Within mBEEF, a (311) film of AuAl2 (about 13 Å thick, with Sn for the outermost Al) is found to have an E_vac − EF of 4.8 eV.
Within PET-MAD-S 1.6 (machine-learned potential), Sc4Sn2S7N in Immm (far pair) is found to have a pair binding energy (negative = bound) of 0.201 eV.
An As-on-Se substitution (site 2 of 5) in trigonal GaIn7Se5Te3 in P3m1 (substituted fraction x = 1/15) was studied in PBEsol+D3, where its computed energy gap between occupied and unoccupied states equals 0.000 eV.
Within HSE06, the tetragonal Ca4PSn(101) surface in P4/mmm (film thickness 12.3 Å) is found to have an E_vac − EF of 2.0 eV.
Within LDA, the tetragonal AsCu4(110) surface in I4/m (film thickness 4.1 Å) is found to have an average DOS within approximately ±0.2 eV of the Fermi level of 0.565 states/eV per atom.
Within HSE12s, the tetragonal AlPdRhZn(110) surface in P4mm (film thickness 10.7 Å) is found to have an E_vac − EF of 4.7 eV.
Within r²SCAN, the monoclinic FeNi8Pt2(100) surface in C2/m (film thickness 18.5 Å) is found to have a net magnetic moment μ of 0.9 μ_B/atom.
Within PBEsol+D3(BJ), triclinic Cd3HgS4Se2Zn2 in P1 (remark: doubtful: it includes the strain energy of another functional's geometry) is found to have a ΔHf of -0.6 eV per atom.
the monoclinic MgPb6S7(100) surface in C2/m (film thickness 12.9 Å) was studied in HSEsol (remark: doubtful: it includes the strain energy of another functional's geometry), where its E_surf equals 0.2 J/m2.
The (110) surface of Ti2CoZn in P4/mmm (10.6 Å film) was studied in r2SCAN+rVV10, where its computed band gap equals 0.0 eV.
Within MACE-MPA-0 (machine-learned potential), monoclinic Ba2Bi2S5 in C2/m (remark: without LO-TO splitting) is found to have a top zone-centre optical mode of 252 cm^-1.
Co6HfZr2Si6 in I4/mmm was studied in r2SCAN+rVV10, where its average DOS within approximately ±0.4 eV of the Fermi level equals 0.478 states/eV per atom.
Within HSE06, the tetragonal Br2Cl4Cs2Te(100) surface in I4/mmm (film thickness 7.5 Å) is found to have a mean nearest-neighbour (NN) spacing of 2.821 Å, a separation of the film's two opposite outermost atomic planes of 7.298 Å and a minimum distance between any two atoms of 2.486 Å.
Within HSE06, rhombohedral Ge4SSeTe2 in R3m is found to have a computed widest gap in the density of states around EF of 0.565 eV and a computed energy gap between occupied and unoccupied states of 0.565 eV.
Within LDA, Ba3Sr3Bi2SbCl3 in Cm is found to have a harmonic average of the effective mass of holes over crystal directions of 0.402 m0.
Within r2SCAN+SOC, a Sn-on-In substitution (site 1 of 2) in tetragonal In6YZn in P4/mmm (substituted fraction x = 1/24) (remark: doubtful: it includes the strain energy of another functional's geometry) is found to have a substitution energy E_sub of 0.1 eV.
Within r²SCAN, a 2D slab of monoclinic HfMoSe8Sn2 in C2/m (layer count 1) (remark: not the ground state) is found to have a computed band gap of 0.0 eV.
Within r²SCAN, P substituting for B in AlB2-type TiB2 in P6/mmm (1 in 16) is found to have a substitution energy E_sub of 2.7 eV.
Within r²SCAN, the trigonal BaIrO6Sb(11-20) surface in P312 (film thickness 8.0 Å) is found to have a net magnetic moment μ of 0.1 μ_B/atom.
Within vdW-DF-cx, a Si-on-Pb substitution in orthorhombic PbO2 (lead(IV) oxide) in Pnma (substituted fraction x = 1/8) (remark: doubtful: the average over energy may be far from the value at the Fermi level itself, and can even change the other way) is found to have an average DOS within approximately ±0.4 eV of the Fermi level of 0.315 states/eV per atom.
Within HSEsol, the hexagonal In5PtY3(10-10) surface in P-62m (film thickness 19.2 Å) is found to have an average DOS within approximately ±0.2 eV of the Fermi level of 0.353 states/eV per atom.
A P-on-Se substitution (site 1 of 2) in monoclinic Mg3Se2Te in Cc (substituted fraction x = 1/16) was studied in SOGGA, where its computed widest gap in the density of states around EF equals 1.715 eV and its computed energy gap between occupied and unoccupied states equals 0.115 eV.
Within r²SCAN, orthorhombic CaSnO3 (calcium tin oxide) in Cmcm is found to have a compression modulus of 149 GPa. Experiment gives CaSnO3 (Pnma) a bulk modulus of 162.6 GPa (single crystal, single-crystal X-ray diffraction under pressure).
the orthorhombic ordered Cd0.2Hg0.8Te(100) surface in Imm2 (film thickness 4.6 Å) was studied in r²SCAN, where its E_surf equals 0.1 J/m2.
rhombohedral Br6Hg2KNa in R-3 was studied in r2SCAN+SOC, where its computed band gap equals 2.5 eV.
the monoclinic CrRu2(100) surface in C2/m (film thickness 13.9 Å) was studied in HSEsol, where its average DOS within approximately ±0.2 eV of the Fermi level equals 0.739 states/eV per atom.
Within LDA, a W-on-vanadium substitution in triclinic Bi4O11V2 in P-1 (substituted fraction x = 1/4) (remark: doubtful: differences from other cells or methods may come from unequal k-meshes, smearings or other settings) is found to have a maximum atom-resolved spin moment of 0.702 μ_B.
Within PET-OMAD-S (machine-learned potential), the neutral Al vacancy (site 1 of 3) in orthorhombic ordered Ga0.5Al0.5Sb in Pmm2 (24-atom supercell, referenced to the pure elements) is found to have a defect formation enthalpy ΔHf of 2.3 eV.
Within r²SCAN, a Rb-on-Cs substitution in orthorhombic Cs2PtSSe in Imm2 (6.25% Rb substitution) is found to have a computed widest gap in the density of states around EF of 1.310 eV and a computed energy gap between occupied and unoccupied states of 1.310 eV.
Within HSE06, a 2D slab of SiAs (silicon monoarsenide) is found to have a CBM depth below vacuum of 3.4 eV.
Within GGA-PBEsol, orthorhombic HfLa4O10Zr in Amm2 is found to have a computed widest gap in the density of states around EF of 3.610 eV and a computed energy gap between occupied and unoccupied states of 3.610 eV.
Within rigid-ion Morse (force field), LiNbO3-type zinc tin trioxide in R3c is found to have a polycrystalline shear modulus in the Voigt-Reuss-Hill approximation of 97.82 GPa, a Young's modulus E in the Hill approximation of 248.4 GPa, a c11 of 311.4 GPa, a c12 of 112.5 GPa, a c13 of 116.7 GPa and a c33 of 305.6 GPa.